First-principles data

[RPBE] B1 NaBr: formation enthalpy = -1.57 eV per atom; vs experiment: formation enthalpy -361 kJ/mol (compiled standard enthalpy)
[optB88-vdW] β-FeB [Pnma]: G_iso = 133 GPa, E_iso = 346 GPa, Poisson's ratio (polycrystalline average) = 0.297, C11 = 370 GPa, C12 = 238 GPa, C13 = 191 GPa; vs experiment: Young's modulus 350 GPa, Poisson's ratio 0.15
[r²SCAN, corrected for spin-orbit coupling] CdMoTeO₆ [P4̄2₁m]: calculated smallest direct gap = 3.59 eV; vs experiment: band gap 3.59 eV (tetragonal)
[r²SCAN, with HSE06's ε∞] Ni₃(BO₃)₂ [Pnnm]: εs = 7.2
[r²SCAN, corrected for spin-orbit coupling] monoclinic Bi₂O₃: formation enthalpy = -1.11 eV per atom; vs experiment: formation enthalpy -573.9 kJ/mol
[AM05] perovskite KNiF₃ [Pm3̄m] (remark: in its own antiferromagnetic order): net magnetic moment μ = 0.00 μB per atom
[rev-vdW-DF2] AlB2-type ErSi₂: cell length a = 4.087 angstrom, unit-cell edge length c = 3.833 angstrom; vs experiment: a = 3.79, c = 4.085 Å (AlB2 type)
[DFT (PBE)] Mg2GeSe4 [Pnma]: formation enthalpy = -0.84 eV per atom
[DFT (PBE)] BaFeSi4O10 [P4/ncc]: formation enthalpy = -2.61 eV per atom
[BLYP] UB₄ [P4/mbm]: spin contribution to the U magnetic moment = 1.23 μ_B
[vdW-DF2] alpha-Sn [Fd3̄m]: C33 = 41.2 GPa, C44 = 19.3 GPa, C66 = 19.3 GPa; vs experiment: C44 36.2 GPa (semiconducting form)
[vdW-DF2] trigonal Li₂ZrF₆: mean atomic volume = 11.6 Å^3/atom; vs experiment: volume 11.12 Å³/atom (diffraction)
[HSE06 hybrid DFT] LuMnO₃ [P6₃cm]: cell length a = 6.039 angstrom, unit-cell edge length c = 11.348 angstrom; vs experiment: a = 6.048, c = 11.383 Å (hexagonal, 298 K, synchrotron powder XRD)
[BEEF-vdW] spinel CuRh2S4 [Fd-3m]: longitudinal sound speed = 5.12 km s⁻¹, S-wave velocity VS = 2.40 km s⁻¹, Debye temperature = 309 K
[AM05] HgCdSBr [Cmmm]: mean atomic volume = 27.6 Å^3/atom
[HSE06 hybrid DFT] Cr₂(SO₄)₃ [R3̄]: formation enthalpy = -1.69 eV per atom; vs experiment: formation enthalpy -2950 kJ/mol (hexagonal, 298 K)
[optB88-vdW] AgBiP₂S₆ [P1̄]: formation enthalpy = -0.30 eV per atom
[r²SCAN+rVV10] Ta2AlC MAX phase [P63/mmc]: formation enthalpy = -0.60 eV per atom
[r²SCAN0] beta-LiGaO₂: C33 = 169 GPa, C44 = 57.0 GPa, C66 = 57.2 GPa
[OFR2] hcp Zn: cell length a = 2.579 angstrom, unit-cell edge length c = 4.935 angstrom; vs experiment: a = 2.66 Å (hex)
[rVV10] beta-pyrochlore CsOs₂O₆: spin contribution to the Os magnetic moment = 0.00 μ_B
[B3LYP] Pb₅S₂I₆ [C2/m], on the r2SCAN+rVV10 structure (remark: it relaxed far from the starting structure): calculated smallest direct gap = 2.88 eV; vs experiment: optical gap 2.0 eV (single crystal, 298 K, approximate value, reflectance)
[PBE0] NaV₂O₅ [Pmmn] (remark: in its own antiferromagnetic order): net magnetic moment μ = 0.00 μB per atom
[revTPSS] Na3VB6O13 [P212121]: calculated smallest direct gap = 3.61 eV